Ba2InP2 (space group Cmc21)
functional: LDA
remark: doubtful
density of states within about 0.2 eV of the Fermi level: 0.304 states/eV per atom

Mg8SeTe7 (space group Fmm2), ε_biax = +1.5% in the (100) plane, all other strains zero
functional: r2SCAN+D3(BJ)
hole mass (harmonic mean over directions): 0.751 m_e

HfFe4Al8 (space group I4/mmm), under 5 GPa
functional: PBEsol+DMFT
largest lasting moment of a d shell in the paramagnet: 0.846 μB
largest instantaneous moment of a d shell: 1.841 μB
mass enhancement of the quasiparticles: 2.329

ZrSnSSe3, nanosheet, in-plane uniaxial ε = -1%, ⊥ shortest lattice translation
functional: r2SCAN
remark: doubtful
longest distance from Sn to its first shell of neighbours: 2.824 Å

CdZnGeSe4 (space group I-4), ε_biax = -3% in the (001) plane
functional: MACE-MPA-0 (machine-learned potential)
volume: 26.1 Å³/atom

Mg3MoN3 (space group Cmcm), ε_biax = +1.6% in the (001) plane
functional: PBEsol
density of states within about 0.4 eV of the Fermi level: 0.147 states/eV per atom
energy relative to the unstrained cell: 5.061 meV/atom
mean in-plane stress, positive in tension: 4.330 GPa

C24H20ClNO2Te2 (space group P-1)
functional: HSE06+D3(BJ)
remark: doubtful
mean electron effective mass: 7.03 m_e

CsY2TlTe4 (space group P-6m2)
functional: HSE06
formation energy: -1.44 eV/atom

Hf2Ni3CuGa2 (space group P3m1)
functional: PET-OMat-S (machine-learned potential)
elastic constant C44: 58.44 GPa
Poisson's ratio (Hill average): 0.317
longitudinal speed of sound in a polycrystal: 4.683 km/s
transverse speed of sound in a polycrystal: 2.425 km/s
elastic Debye temperature: 330.4 K

NbPt2Ni (space group I4/mmm)
functional: LDA
density of states within about 0.2 eV of the Fermi level: 0.481 states/eV per atom
mean Fermi velocity: 4.498 10⁵ m/s

Si7GeSn6 (space group Imm2), under 4 GPa
functional: GAM
volume: 25.4 Å³/atom

B7N4P3 (space group I-4m2), +3% axial strain along [100] at fixed cross-section
functional: HSE06
mean distance to the nearest neighbour: 1.729 Å
shortest distance from B to its first shell of neighbours: 1.647 Å
longest distance from B to its first shell of neighbours: 1.872 Å

Pb2SeTe, nanosheet
functional: GW (G0W0@PBE)
remark: doubtful: differences from other cells or methods may come from unequal k-meshes, smearings or other settings
theoretical band gap: 1.37 eV

Zr3Ni4 (space group I4/mmm)
functional: r2SCAN
formation energy: -0.27 eV/atom

C20H14F4O4 (space group P-1)
functional: CHGNet 0.3.0+D3(BJ) (machine-learned potential)
remark: doubtful: it relaxed to a cell whose proportions differ from the given one's by over 8%
lowest optical phonon at the zone centre (negative if imaginary): 20.61 cm⁻¹

C30H36Br2N2O4 (space group P-1)
functional: RS-DDH
theoretical smallest direct gap: 4.031 eV

MgTi2O4 (space group Fd-3m)
functional: r2SCAN
volume: 10.8 Å³/atom

NbMo2Pt2Si6 (space group Cm)
functional: optB88-vdW
density of states within about 0.4 eV of the Fermi level: 0.509 states/eV per atom

Nb6AlSn (space group Pm-3)
functional: HSE03
density of states within about 0.2 eV of the Fermi level: 1.102 states/eV per atom

KCaHf2O6 (space group Cmmm)
functional: PBEsol
formation energy: -3.00 eV/atom

beta-Zn2V2O7 (space group C2/m), ε_biax = -1.5% in the (001) plane
functional: PET-OMat-S (machine-learned potential)
volume: 12.8 Å³/atom
lab value: unstrained Zn2V2O7 (C2/m): volume = 12.71 Å³/atom (diffraction)

AlFe2Si (space group Fm-3m)
functional: PBEsol
density: 6.473 g/cm³
mean distance to the nearest neighbour: 2.404 Å
lattice constant a: 5.552 Å
mean distance from the Al site to its 8 nearest neighbours: 2.404 Å

Sr2FeIr4Ge3 (space group P-4m2)
functional: vdW-DF-C09
theoretical band gap: 0.00 eV

Nb4W2CoAg (space group R-3m)
functional: r2SCAN
density: 11.32 g/cm³
mean distance to the nearest neighbour: 2.728 Å
lattice constant a: 4.542 Å
lattice constant c: 22.32 Å
mean distance from the Ag site to its 8 nearest neighbours: 2.828 Å

SrPbPBr (space group Pmm2)
functional: rVV10
formation energy: -0.86 eV/atom

RbKP6 (space group P4/mcc)
functional: r2SCAN
energy relative to the I422 order: -1.895 meV/atom

HgBe2Te3 (space group Imm2)
functional: PBEsol
volume: 25.6 Å³/atom

MgZn4STe4 (space group I-4m2)
functional: SevenNet-l3i5 (machine-learned potential)
bulk modulus: 47 GPa

In3Sb2Te (space group P63/mmc)
functional: PET-MAD-S 1.6 (machine-learned potential)
lowest optical phonon at the zone centre (negative if imaginary): 15.38 cm⁻¹

SnTe2 (space group P63/mmc)
functional: LDA
remark: doubtful: it includes the strain energy of another functional's geometry
energy relative to the pyrite structure: 16.79 meV/atom

Ni3S (space group C2/m)
functional: PBEsol+DMFT
largest lasting moment of a d shell in the paramagnet: 0.182 μB
largest instantaneous moment of a d shell: 1.025 μB
mass enhancement of the quasiparticles: 1.716

Hf3Ti2S5Se5 (space group Cm), -3% biaxial strain in the (010) plane
functional: vdW-DF-cx
density of states within about 0.4 eV of the Fermi level: 0.229 states/eV per atom